First-principles data

formula; space group; case; method; result
Cs2BaSrBr6; P21/c; -; an estimate of Ce³⁺'s light (r²SCAN+U ΔSCF and a learned potential's force constants, scaled to measurement); est. Ce(III) 5d-to-4f transition energy in emission 3.45 eV
MgV2Si4O10(OH)F; P1; neutral Si vacancy, Si-rich; r²SCAN+U; formation energy E_f 4.84 eV
cubic ScMgPt2; Fm-3m, #225; -; DFT-r2SCAN; incompressibility 140 GPa
Sr3Ru3O13; P-1; -; DFT-r2SCAN; volume 15.1 Å3/atom